compound & space group & system & method & remark & result & expt. \\
\hline
CaO & - & -0.8% uniaxial strain along [110] & DFT-PBEsol & - & calculated band gap Eg 3.50 eV & unstrained CaO (Fm-3m): band gap = 7.0 eV \\
AlGa3S6 & P1 & - & DFT-PBEsol & - & formation enthalpy -0.79 eV per atom & - \\
W2SO5 & P4mm & +1% biaxial strain in the (110) plane & DFT-HSE06 & - & average volume per atom 19.6 Å3/atom & - \\
half-Heusler TaIrGe & - & +1% biaxial strain in the (110) plane & HISS & - & calculated band gap Eg 1.87 eV & unstrained TaIrGe (cubic half-Heusler (LiAlSi-type), F-43m): band gap = 1.64 eV (ceramic, 300 K, UV-vis diffuse reflectance) \\
Hf3ZrC2N2 & Pmm2 & - & LDA+SOC & - & D(E) averaged from about 0.2 eV below to about 0.2 eV above EF 0.195 states/eV per atom & - \\
RuPd5 & P-62m & - & SCAN+rVV10 & - & D(E) averaged from about 0.2 eV below to about 0.2 eV above EF 1.776 states/eV per atom & - \\
MgBeZn2Te4 & P3m1 & - & SevenNet-0 (machine-learned potential) & - & single-crystal elastic constant C44 13.82 GPa; VRH Poisson's ratio 0.339; longitudinal wave speed cL in a polycrystal 3.729 km s⁻¹; shear sound speed (polycrystalline) 1.840 km s⁻¹; ΘD (elastic) 200.3 K & - \\
TaW3Mo4 & Pmmm & -0.75% biaxial strain in the (100) plane & EAM (force field) & without LO-TO splitting & maximum zone-center phonon frequency (no LO-TO splitting) 268 cm⁻¹ & - \\
AuSn2Bi & C2/m & - & r2SCAN+SOC & - & D(E) averaged from about 0.4 eV below to about 0.4 eV above EF 0.449 states/eV per atom & - \\
CdPb3SeTe3 & R3m & - & r2SCAN+rVV10 & - & calculated band gap Eg 0.64 eV & - \\
InVO4 & Cmcm & +0.8% uniaxial strain along [100] & DD-r2SCANH & - & calculated band gap Eg 5.85 eV & - \\
WMo3SSe7 & P3m1 & at 4.5 GPa & GFN1-xTB (tight binding) & - & calculated smallest direct gap 1.009 eV & - \\
Zr3STe5 & P3m1 & - & BEEF-vdW & - & formation enthalpy -0.99 eV per atom & - \\
W3Mo5 & P4/mmm & on the lattice of W3Cr5 & DFT-r2SCAN & - & D(E) averaged from about 0.2 eV below to about 0.2 eV above EF 0.457 states/eV per atom & - \\
Ta3VPt4Al4 & P-43m & - & DFT-HSE06 & - & highest zone-center phonon frequency of the computed cell 343.8 cm⁻¹; E_mix (ref. TaPtAl and VPtAl, both F-43m) 12.79 meV atom⁻¹ & - \\
Be2ZnCdTe4 & Pm & - & r2SCAN+D3(BJ)-ATM & - & lowest zone-center optical phonon frequency (negative if imaginary) 41.91 cm⁻¹; average high-frequency dielectric constant 7.374; long-wavelength refractive index n∞ averaged over polarisation directions 2.716 & - \\
BaSrSnS4 & Ama2 & - & DFT-HSE06 & - & formation enthalpy -1.57 eV per atom & - \\
Cu2CdSnSeTe3 & Cm & +3% uniaxial strain along [010], other dimensions held & MACE-MPA-0 (machine-learned potential) & - & lowest zone-center optical phonon frequency (negative if imaginary) 46.88 cm⁻¹ & - \\
Ba2SrSO6 & Fm-3m & - & r2SCAN+D3(BJ)-ATM & - & formation enthalpy -2.43 eV per atom & - \\
Cs2SN2 & R-3m & - & DFT-r2SCAN & - & direction-averaged hole mass mh (harmonic mean) 1.878 mₑ & - \\
LuTlSSe & P-6m2 & - & optB88-vdW & doubtful: the cell isn't fully relaxed & me* 0.40 mₑ & - \\
RuCoPbO6 & P312 & at 4 GPa & DFT-r2SCAN & without LO-TO splitting & maximum zone-center phonon frequency (no LO-TO splitting) 672 cm⁻¹ & - \\
Sr3Hf2TiPt6 & Cmmm & - & DFT-PBEsol & - & longitudinal wave speed cL in a polycrystal 3.546 km s⁻¹; shear sound speed (polycrystalline) 1.783 km s⁻¹; ΘD (elastic) 217.9 K & - \\
Ag3AuTeSe & R3 & - & DFT-r2SCAN & - & me* 0.25 mₑ & - \\
r-BN & R3m & +1.5% uniaxial strain along [11-20] & r2SCAN+rVV10 & - & lowest zone-center optical phonon frequency (negative if imaginary) 763.8 cm⁻¹ & - \\
BaLaTe2 & R-3m & -1% biaxial strain in the (0001) plane & SevenNet-0 (machine-learned potential) & - & lowest zone-center optical phonon frequency (negative if imaginary) 56.26 cm⁻¹ & - \\
ZrPd2Au & I4/mmm & - & DFT-r2SCAN & - & average volume per atom 16.7 Å3/atom & - \\
CuAsN2 & I-42d & on the lattice of CuPN2 & evGW@r2SCAN & - & calculated smallest direct gap 2.213 eV & - \\
IrRhZn4Si2 & P-6m2 & - & DFT-PBEsol & - & single-crystal elastic constant C33 267.5 GPa; single-crystal elastic constant C44 55.91 GPa; VRH Poisson's ratio 0.314; longitudinal wave speed cL in a polycrystal 5.338 km s⁻¹; shear sound speed (polycrystalline) 2.779 km s⁻¹; ΘD (elastic) 380.6 K & - \\
Ga3AlPAs3 & R3m & -1.2% biaxial strain in the (11-20) plane & DFT-HSE06 & - & lowest zone-center optical phonon frequency (negative if imaginary) 53.29 cm⁻¹ & - \\
Zr2TiN & Immm & - & mBEEF & - & average volume per atom 16.7 Å3/atom & - \\
KLa2FeO6 & R-3 & - & DFT-PBEsol & - & ΘD (elastic) 287.2 K & - \\